First-principles data

Crystal & Space group & Case & Theory & Result & expt. \\
\hline
GaTaAs$_{2}$I$_{2}$ & Pm & under 1 GPa pressure & PBE+D3(BJ) & lattice parameter a 5.983 Å; length of lattice vector b 3.715 Å; unit cell dimension c 6.720 Å; ρ$_{calc}$ 7.281 g/cm3; nearest-neighbor distance averaged over all atoms 2.653 Å; average distance from the I site to its first coordination shell 2.933 Å & - \\
TaCu & C2/m & - & PBEsol & lattice parameter a 12.48 Å; length of lattice vector b 4.142 Å; unit cell dimension c 6.661 Å; ρ$_{calc}$ 13.56 g/cm3; nearest-neighbor distance averaged over all atoms 2.497 Å; lattice parameter β (conventional cell) 119.6 ° & - \\
zinc-blende ScN & - & - & PBE & lattice parameter a 4.886 Å; ρ$_{calc}$ 3.357 g/cm3; nearest-neighbor distance averaged over all atoms 2.116 Å & ScN (cubic, Fm-3m): density 4.21 g/cm³ (theoretical (fully dense) density) \\
K$_{2}$AuInI$_{6}$ & P4/mmm & under 6 GPa pressure & PBE & lattice parameter a 5.592 Å; unit cell dimension c 11.21 Å; ρ$_{calc}$ 5.457 g/cm3; nearest-neighbor distance averaged over all atoms 2.993 Å; min. Au–1NN distance 2.796 Å; longest Au–X distance (X = first-shell neighbor) 2.814 Å & - \\
SnS$_{2}$ & Fd-3m & - & PBE & lattice parameter a 10.54 Å; ρ$_{calc}$ 4.144 g/cm3; nearest-neighbor distance averaged over all atoms 2.602 Å & SnS2 (P-3m1): density 4.5 g/cm³ (288 to 298 K) \\
IrO$_{2}$ & P4$_{2}$/mnm & - & PBEsol & lattice parameter a 4.472 Å; unit cell dimension c 3.154 Å; ρ$_{calc}$ 11.81 g/cm3; nearest-neighbor distance averaged over all atoms 1.953 Å & a = 4.49, c = 3.14 Å (rutile), density 11.7 g/cm³ \\
HfSnS$_{2}$Se$_{2}$ & P3m1 & (0001)-plane biaxial strain: -3% & PBE+D3(BJ) & lattice parameter a 3.595 Å; unit cell dimension c 12.08 Å; ρ$_{calc}$ 6.375 g/cm3; nearest-neighbor distance averaged over all atoms 2.583 Å; min. S–1NN distance 2.523 Å; longest S–X distance (X = first-shell neighbor) 2.567 Å & - \\
Ca$_{4}$ZnO$_{5}$ & I4/mmm & [001] axis strained uniaxially by +1.5% & PBE & lattice parameter a 3.372 Å; unit cell dimension c 23.84 Å; ρ$_{calc}$ 3.746 g/cm3; nearest-neighbor distance averaged over all atoms 2.286 Å; min. O–1NN distance 2.212 Å; longest O–X distance (X = first-shell neighbor) 2.514 Å & - \\
Fe & Fm-3m & - & LDA & lattice parameter a 3.377 Å; ρ$_{calc}$ 9.631 g/cm3; nearest-neighbor distance averaged over all atoms 2.388 Å & Fe (α, bcc, Im-3m): density 7.87 g/cm³ (298 K) \\
Pb$_{6}$SSe$_{2}$Te$_{3}$ & C2 & (100)-plane biaxial strain: +1.6% & PBE & lattice parameter a 7.706 Å; length of lattice vector b 13.82 Å; unit cell dimension c 7.922 Å; ρ$_{calc}$ 7.604 g/cm3; nearest-neighbor distance averaged over all atoms 3.019 Å; min. Pb–1NN distance 2.870 Å & - \\
Ni$_{2}$TlSe$_{2}$ & I4/mmm & - & PBE & lattice parameter a 3.910 Å; unit cell dimension c 13.50 Å; ρ$_{calc}$ 7.723 g/cm3; nearest-neighbor distance averaged over all atoms 2.585 Å & a = 3.888, c = 13.413 Å (diffraction) \\
AgCuNiSn & R3m & - & r2SCAN & lattice parameter a 4.361 Å; unit cell dimension c 22.11 Å; ρ$_{calc}$ 9.544 g/cm3; nearest-neighbor distance averaged over all atoms 2.576 Å; min. Sn–1NN distance 2.528 Å; longest Sn–X distance (X = first-shell neighbor) 3.215 Å & - \\
VSn$_{2}$S$_{6}$ & P-3m1 & (0001)-plane biaxial strain: +1% & PBE+D3(BJ) & lattice parameter a 3.585 Å; unit cell dimension c 16.83 Å; ρ$_{calc}$ 4.260 g/cm3; nearest-neighbor distance averaged over all atoms 2.518 Å; min. S–1NN distance 2.431 Å; longest S–X distance (X = first-shell neighbor) 2.561 Å & - \\
Ba3MgVO6 & C2/c & - & PBE+U & lattice parameter a 9.371 Å; length of lattice vector b 10.27 Å; unit cell dimension c 7.158 Å; lattice parameter β (conventional cell) 95.50 ° & - \\
ordered AlP$_{0.5}$As$_{0.5}$ & R3m & [1-100] axis strained uniaxially by -0.5% & PBEsol & lattice parameter a 3.928 Å; unit cell dimension c 19.33 Å; ρ$_{calc}$ 3.072 g/cm3; nearest-neighbor distance averaged over all atoms 2.390 Å; min. P–1NN distance 2.371 Å; longest P–X distance (X = first-shell neighbor) 2.395 Å & - \\
ordered Zr$_{0.75}$Ti$_{0.25}$O$_{2}$ & I-42m & (001)-plane biaxial strain: -0.75% & PBE & lattice parameter a 5.032 Å; unit cell dimension c 10.61 Å; ρ$_{calc}$ 5.555 g/cm3; nearest-neighbor distance averaged over all atoms 1.981 Å; min. Ti–1NN distance 1.855 Å; longest Ti–X distance (X = first-shell neighbor) 1.855 Å & - \\